Crystal	Space group	System	Theory	Result	measured
zirconium nickel phosphide (ZrNiP₂)	P4/nmm	-	r2SCAN meta-GGA	theoretical density 6.08 g cm⁻³; decomposition energy (negative if stable) 25 meV/atom; cohesion energy 5.31 eV/atom; density of states at the Fermi energy 0.25 per eV per atom	-
Sr-Sn compound Sr₅Sn₃	I4/mcm	-	r2SCAN meta-GGA	average volume per atom 38.1 Å3/atom	volume 36.60 Å³/atom (diffraction)
InNbO4	P2/c	-	r2SCAN meta-GGA	theoretical density 6.22 g cm⁻³; decomposition energy (negative if stable) -54 meV/atom; cohesion energy 5.88 eV/atom	-
rubidium tin oxide (Rb₂Sn₂O₃)	R3̄m	-	r2SCAN meta-GGA	r2SCAN electronic dielectric constant 4.54	-
Zr-W compound ZrW₂	Fd3̄m	(331) surface plane	r2SCAN meta-GGA	E_vac − E_F 3.73 eV	-
α-copper indium diselenide	-	-	r2SCAN meta-GGA	modulus of elasticity in shear 23 GPa; elastic modulus (E) 62 GPa	shear modulus 21.81 GPa (polycrystal, 295 K, from pulse-echo speeds of sound), Young's modulus 68.8 GPa (chalcopyrite, ultrasound)
Co2As2O5	C2/c	-	r²SCAN+U	net spin moment 0.00 μ_B/atom	-
hafnium manganese antimonide (HfMnSb₂)	P3̄m1	(011̄1) surface plane	DFT (PBEsol)	surface energy 0.78 J m⁻²	-
Sc₂GeSe	R3̄m	-	r2SCAN meta-GGA	theoretical density 4.80 g cm⁻³; decomposition energy (negative if stable) 2 meV/atom; cohesion energy 5.04 eV/atom; density of states at the Fermi energy 0.15 per eV per atom	-
indium aluminum nitride (InAl₂N₃)	Cmc2₁	-	evGW0 from r²SCAN	minimum direct band gap (evGW0) 3.57 eV	-
TiSnSb	Fddd	(001) surface	DFT (PBEsol)	surface energy 1.13 J m⁻²	-
strontium vanadium oxide (Sr₄V₄O₁₁)	Pm	(021) surface plane	r2SCAN meta-GGA	surface energy 0.98 J m⁻²	-